DFT results

RbAs (P21/c)
functional: r²SCAN+rVV10
total magnetic moment per atom: 0.00 μB per atom

Li3CrF6 (P-31c)
functional: r²SCAN+U
theoretical band gap: 4.31 eV

Na2GeTeO6 (R-3)
functional: r2SCAN
V/N: 10.4 A^3/atom
lab value: Na2GeTeO6 (P-31c): volume 11.96 Å³/atom (diffraction)

ThScPd (Pnma)
functional: r2SCAN
E_f: -0.54 eV per atom

ScVW2B6 (Amm2)
functional: r2SCAN
V/N: 9.4 A^3/atom

ScCrWO6 (P42nm)
functional: r2SCAN
V/N: 11.0 A^3/atom

Cs2GeS4 (C2/m)
functional: HSE06
theoretical band gap: 3.42 eV

MgPtTeO6 (P312)
functional: r²SCAN+rVV10
crystal density: 6.72 g/cm3
energy above the convex hull of competing phases: 118 meV atom⁻¹
cohesive energy of the solid: 4.40 eV per atom

KLaTc2O6 (P63/mmc)
functional: r2SCAN
crystal density: 6.20 g/cm3
energy above the convex hull of competing phases: 114 meV atom⁻¹
cohesive energy of the solid: 5.65 eV per atom

K3Au4 (R-3m)
functional: r2SCAN
total magnetic moment per atom: 0.00 μB per atom

VReCl6 (P31m)
functional: r²SCAN+U+rVV10
V/N: 23.9 A^3/atom

TbMgAg (P-62m)
functional: PBE
E_f: -0.29 eV per atom